Compound & Symmetry & Case & expt. & Functional & Result \\
\hline
AgInO$_{4}$Sn & No. 82 & - & - & HSE06 hybrid DFT & calculated smallest direct gap 2.054 eV; hole mass (harmonic mean over directions) 3.823 m_e \\
Cs2Zn2SnTe4 & C2/m & on the lattice of Cs2Cd2SnTe4 & - & r2SCAN meta-GGA & calculated smallest direct gap 1.147 eV \\
AgScTe$_{2}$ & No. 164 & - & - & PBE0 & calculated smallest direct gap 2.359 eV \\
FN$_{3}$Sr & No. 11 & - & - & DD-r²SCANH & calculated smallest direct gap 7.853 eV \\
Ba4MgTe5 & R-3m & - & - & r²SCAN+D3(BJ) & calculated smallest direct gap 2.306 eV \\
HKO$_{2}$Si & No. 63 & on the lattice of KCO2H & - & HSE06 hybrid DFT & calculated smallest direct gap 3.055 eV \\
indium phosphate & No. 82 & - & - & optB86b-vdW & calculated smallest direct gap 3.853 eV \\
zinc-blende ZnTe & - & +1.5% shear strain between [110] and [001] & unstrained ZnTe (cubic, F-43m): band gap = 2.2 eV (298 K) & RS-DDH & calculated smallest direct gap 2.079 eV \\
Al5AsSb4 & R3m & -2.4% biaxial strain in the (0001) plane, other dimensions held & - & HSE03 & calculated smallest direct gap 1.059 eV \\
monoclinic ZrO2 & P21/c & -3.6% uniaxial strain along [010] & unstrained ZrO2 (monoclinic, P21/c): smallest direct gap = 5.3 eV (electron energy loss spectroscopy) & GW (G0W0@HSE06) & calculated smallest direct gap 6.082 eV \\
Y2SeO5 & Aem2 & - & - & HSE06+D3(BJ) & calculated smallest direct gap 4.790 eV; hole mass (harmonic mean over directions) 1.849 m_e \\
Cu$_{2}$MgSe$_{2}$SiTe$_{2}$ & No. 5 & - & - & HSE06 hybrid DFT & calculated smallest direct gap 1.801 eV; hole mass (harmonic mean over directions) 0.344 m_e \\
CsF$_{4}$MgRb & No. 107 & on the lattice of RbMgTlF4 & - & HSE12 & calculated smallest direct gap 9.440 eV \\
Ga5PAs4 & I-4m2 & - & GaP0.2As0.8 (alloy, F-43m): band gap = 1.67 eV (polycrystal, 1e+17 carriers per cm³, 300 K, direct, electroreflectance) & evGW@r²SCAN & calculated smallest direct gap 1.843 eV \\
wurtzite BP & P63mc & +0.8% uniaxial strain along [11-20] & BP (F-43m): smallest direct gap = 4.25 eV (film, photo- and electroreflectance) & GLLB-SC & calculated smallest direct gap 3.215 eV \\
CdZn5S4Se2 & P3m1 & +4.5% shear strain between [0001] and [11-20] & - & HSE06 hybrid DFT & calculated smallest direct gap 2.433 eV; energy relative to the unstrained cell 3.341 meV/atom; shear stress 1.083 GPa \\
AlN$_{2}$Sc & No. 8 & on the lattice of ScGaN2 & - & HISS & calculated smallest direct gap 4.670 eV \\
H4 K1 Rb2 Tl1 & Cmmm & - & - & revPBE0 & calculated smallest direct gap 3.792 eV; shear modulus (Hill average) 9.34 GPa; Young's modulus (Hill average) 22.33 GPa; Poisson's ratio (Hill average) 0.196; longitudinal speed of sound in a polycrystal 2.694 km/s; transverse speed of sound in a polycrystal 1.657 km/s \\
In$_{2}$SSe$_{5}$ & No. 1 & -1% uniaxial strain along [001] & - & DD-r²SCANH & calculated smallest direct gap 1.673 eV \\
chalcopyrite silver gallium sulfide & - & - & band gap = 2.68 eV (chalcopyrite) & HSE06 hybrid DFT & calculated smallest direct gap 2.273 eV \\
zinc aluminate spinel & No. 227 & -2.25% uniaxial strain along [110], other dimensions held & - & DFT (PBEsol) & calculated smallest direct gap 4.045 eV \\
HfSnO4 & Cmmm & +1% biaxial strain in the (001) plane, other dimensions held & - & GLLB-SC & calculated smallest direct gap 4.716 eV \\
In3AlSb2As2 & C2 & - & - & DD-r²SCANH+SOC & calculated smallest direct gap 0.693 eV \\
Ag$_{2}$F$_{5}$OP & No. 44 & on the lattice of Ag2AsOF5 & - & evGW0@r²SCAN & calculated smallest direct gap 5.613 eV \\